{"formula": "Mg5ZnO6", "sg": "P-3m1", "case": "at 5 GPa", "xc": "PBEsol+D3", "average volume per atom [A^3/atom]": 9}
{"formula": "zinc germanium arsenide", "sg": "Pna21", "xc": "PET-OMat-S (machine-learned potential)", "average volume per atom [A^3/atom]": 24, "expt.": "ZnGeAs2 (I-42d): volume 22.40 Å³/atom (diffraction)"}
{"formula": "rock-salt hafnium carbide", "xc": "r²SCAN", "average volume per atom [A^3/atom]": 12}
{"formula": "Na2AsH", "sg": "I4mm", "xc": "PET-OMAD-S (machine-learned potential)", "average volume per atom [A^3/atom]": 22}
{"formula": "Ti4N3", "sg": "R-3m", "xc": "r²SCAN", "average volume per atom [A^3/atom]": 11}
{"formula": "NaAgIn2S4", "sg": "I-4", "xc": "HSE", "average volume per atom [A^3/atom]": 26}
{"formula": "LiZrPdAl", "sg": "F-43m", "xc": "r²SCAN", "average volume per atom [A^3/atom]": 16}
{"formula": "Ti2PtPdCu2Al2", "sg": "P-4m2", "xc": "SG4", "average volume per atom [A^3/atom]": 14}
{"formula": "CrB-type yttrium monosilicide", "sg": "Cmcm", "case": "ε_[010] = -1.5%, uniaxial", "xc": "GGA-PBEsol", "average volume per atom [A^3/atom]": 21}
{"formula": "BaAuGa3", "sg": "I4mm", "xc": "r2SCAN-L", "average volume per atom [A^3/atom]": 23}
{"formula": "ordered Cd0.5Zn0.5O", "sg": "P-4m2", "xc": "PET-MAD-S 1.6 (machine-learned potential)", "average volume per atom [A^3/atom]": 14}
{"formula": "Mg2GaSi", "sg": "C2", "xc": "BEEF-vdW", "average volume per atom [A^3/atom]": 20}
{"formula": "Y3Au2Ag", "sg": "P4/mmm", "xc": "r²SCAN", "average volume per atom [A^3/atom]": 23}
{"formula": "MgZnCdSe2Te", "sg": "Cm", "xc": "HISS", "average volume per atom [A^3/atom]": 28}
{"formula": "V2CuS4", "sg": "Imm2", "case": "at 20 GPa", "xc": "WC", "average volume per atom [A^3/atom]": 14}
{"formula": "ScAlN2", "sg": "P4/nmm", "xc": "HSE", "average volume per atom [A^3/atom]": 10}
{"formula": "MnRu3Ga2", "sg": "P-3m1", "xc": "GGA-PBEsol", "average volume per atom [A^3/atom]": 13}
{"formula": "K2TlAsI6", "sg": "R3", "xc": "SevenNet-l3i5 (machine-learned potential)", "average volume per atom [A^3/atom]": 49}
{"formula": "Ca2AgO6I", "sg": "R3", "xc": "MACE-MPA-0+D3(BJ) (machine-learned potential)", "average volume per atom [A^3/atom]": 14}
{"formula": "TaW2MoN4", "sg": "Pmm2", "xc": "r²SCAN", "average volume per atom [A^3/atom]": 10}
{"formula": "Pd3In", "sg": "Immm", "xc": "r²SCAN", "average volume per atom [A^3/atom]": 16}
{"formula": "TiCu4Al", "sg": "Cmmm", "xc": "HSEsol", "average volume per atom [A^3/atom]": 13}
{"formula": "barium oxide", "sg": "P63mc", "xc": "rigid-ion Morse (force field)", "remark": "doubtful: it relaxed to a cell whose proportions differ from the given one's by over 8%", "average volume per atom [A^3/atom]": 25}
{"formula": "indium tantalate", "sg": "Cmmm", "case": "ε_[100] = -1%, uniaxial", "xc": "r²SCAN", "average volume per atom [A^3/atom]": 12, "expt.": "unstrained InTaO4 (P2/c): volume 11.98 Å³/atom (diffraction)"}
{"formula": "AuSb", "sg": "Cmcm", "xc": "LDA", "average volume per atom [A^3/atom]": 24}
{"formula": "Y2NiAg", "sg": "Amm2", "xc": "SOGGA", "average volume per atom [A^3/atom]": 21}
{"formula": "Y3NiCu2Al3", "sg": "P-62m", "xc": "GGA-PBEsol", "average volume per atom [A^3/atom]": 18}
{"formula": "Nb3Se2", "sg": "R-3m", "xc": "BEEF-vdW", "average volume per atom [A^3/atom]": 19}
{"formula": "Sc2TiN3", "sg": "Immm", "xc": "r2SCAN+rVV10", "average volume per atom [A^3/atom]": 11}
{"formula": "Mg2Hg2S3Te", "sg": "Cmmm", "xc": "GGA-PBEsol", "average volume per atom [A^3/atom]": 21}
{"formula": "ordered Cs0.5Rb0.5Cl", "sg": "P4/mmm", "xc": "LDA", "average volume per atom [A^3/atom]": 29}
{"formula": "silicon carbide", "sg": "Cmmm", "xc": "GFN1-xTB (tight binding)", "average volume per atom [A^3/atom]": 15, "expt.": "SiC (R3m): volume 10.35 Å³/atom (diffraction)"}